Calculated properties

ordered CuIn0.5Ga0.5O2 (C2/m, no. 12), under 5 GPa by DFT-PBEsol → lowest zone-centre optic mode frequency (negative when imaginary) 96.53 cm-1
Hf3Ge2 (P63/mmc) by DFT-PBE → lowest zone-centre optic mode frequency (negative when imaginary) -31.15 cm-1
LiAuSe (P6_3/mmc, no. 194), lattice fixed to that of LiAuTe by PET-MAD-S 1.6 (machine-learned potential) → lowest zone-centre optic mode frequency (negative when imaginary) -154.3 cm-1
LiLu4AlTe8 (F-43m, no. 216) by MACE-MPA-0 (machine-learned potential) → lowest zone-centre optic mode frequency (negative when imaginary) 30.16 cm-1
CaSnO2 (P4mm) by PBE+D3(BJ) → lowest zone-centre optic mode frequency (negative when imaginary) 162.3 cm-1, average high-frequency dielectric constant 5.726, n∞ (orientational average) 2.393
ZrNb3Mo2N6 (P3m1, no. 156) by PET-OMAD-S (machine-learned potential) → lowest zone-centre optic mode frequency (negative when imaginary) 89.94 cm-1
Hg2CuSn (Fm-3m) by DFT-PBE → lowest zone-centre optic mode frequency (negative when imaginary) -53.13 cm-1
ordered Hf0.5Zr0.5NbN2 (Pmmm, no. 47) by MACE-MPA-0 (machine-learned potential) → lowest zone-centre optic mode frequency (negative when imaginary) -61.30 cm-1
Sr2ZrNbO6 (C2/m, no. 12) by SevenNet-0 (machine-learned potential) → lowest zone-centre optic mode frequency (negative when imaginary) 64.70 cm-1
CdHgTe2 (P3m1), +2% biaxial strain in the (0001) plane, other dimensions held by PET-OMat-S+D3(BJ) (machine-learned potential) → lowest zone-centre optic mode frequency (negative when imaginary) 23.78 cm-1
Ti2TaN3 (Immm) by SevenNet-l3i5 (machine-learned potential) → lowest zone-centre optic mode frequency (negative when imaginary) 86.37 cm-1
BiSbSe3 (R3m, no. 160) by MACE-MPA-0 (machine-learned potential) (remark: doubtful: it relaxed to a cell whose proportions differ from the given one's by over 8%) → lowest zone-centre optic mode frequency (negative when imaginary) -90.94 cm-1
LaYAl2O6 (P4/mmm, no. 123) by MACE-MPA-0 (machine-learned potential) → lowest zone-centre optic mode frequency (negative when imaginary) -62.89 cm-1
δ-AuSn (P63/mmc), -2% uniaxial strain along [11-20] by PET-MAD-S 1.6 (machine-learned potential) → lowest zone-centre optic mode frequency (negative when imaginary) 43.02 cm-1
WS2, sheet, -2% biaxial strain in its plane by DFT-PBEsol → lowest zone-centre optic mode frequency (negative when imaginary) 298.8 cm-1
CeOS (F-43m) by SevenNet-0 (machine-learned potential) → lowest zone-centre optic mode frequency (negative when imaginary) 84.96 cm-1
Cu4PtNi2Al (R-3m, no. 166) by PET-OMat-S (machine-learned potential) → lowest zone-centre optic mode frequency (negative when imaginary) 80.83 cm-1
L12 LaPd3 (Pm-3m) by MACE-MPA-0 (machine-learned potential) → lowest zone-centre optic mode frequency (negative when imaginary) 78.44 cm-1
hexagonal-diamond Ge (P6_3/mmc, no. 194), uniaxial [11-20] strain of +2.4% by DFT-r2SCAN → lowest zone-centre optic mode frequency (negative when imaginary) 55.24 cm-1
GaN, uniaxial [1-100] strain of -2% by GFN1-xTB (tight binding) → lowest zone-centre optic mode frequency (negative when imaginary) 97.23 cm-1
In2GaN3 (Imm2, no. 44) by PET-OMAD-S (machine-learned potential) → lowest zone-centre optic mode frequency (negative when imaginary) 101.1 cm-1
zinc-blende GaP (F-43m), +1% biaxial strain in the (110) plane by GFN1-xTB (tight binding) → lowest zone-centre optic mode frequency (negative when imaginary) 288.6 cm-1
matlockite-type BaFBr (P4/nmm), +2.4% uniaxial strain along [110], other dimensions held by DFT-PBEsol → lowest zone-centre optic mode frequency (negative when imaginary) 71.28 cm-1, average high-frequency dielectric constant 3.334, n∞ (orientational average) 1.826 [expt.: unstrained BaFBr (P4/nmm): refractive index = 1.738 (powder, at 589 nm, in the basal plane, grain immersion in white light)]
Ca2CoVO6 (P4/mmm, no. 123) by SevenNet-0 (machine-learned potential) → lowest zone-centre optic mode frequency (negative when imaginary) -191.2 cm-1
MgZn (P-6m2) by DFT-r2SCAN → lowest zone-centre optic mode frequency (negative when imaginary) 140.5 cm-1
TiS2 (P-3m1, no. 164), under biaxial strain of +3% in the (0001) plane by GFN1-xTB (tight binding) (remark: doubtful: it relaxed to a cell whose proportions differ from the given one's by over 8%) → lowest zone-centre optic mode frequency (negative when imaginary) 210.5 cm-1
ScTaNO (P-6m2, no. 187) by MACE-MPA-0 (machine-learned potential) → lowest zone-centre optic mode frequency (negative when imaginary) 79.67 cm-1
Pb2HfNbO6 (P4/mmm, no. 123) by MACE-MPA-0 (machine-learned potential) → lowest zone-centre optic mode frequency (negative when imaginary) -84.53 cm-1
ordered AlSe0.75S0.25 (P3m1, no. 156), under biaxial strain of +1.5% in the (0001) plane by PBE+D3(BJ) → lowest zone-centre optic mode frequency (negative when imaginary) 24.46 cm-1, average high-frequency dielectric constant 6.533
ordered In0.5Al0.5Sb (P-4m2, no. 115) by MACE-MPA-0+D3(BJ) (machine-learned potential) → lowest zone-centre optic mode frequency (negative when imaginary) 50.45 cm-1
B2PN, freestanding sheet, biaxially strained in plane by -1.5% by AM05 → lowest zone-centre optic mode frequency (negative when imaginary) -54.84 cm-1
InBSb2 (P3m1) by PET-OMAD-S (machine-learned potential) → lowest zone-centre optic mode frequency (negative when imaginary) 37.90 cm-1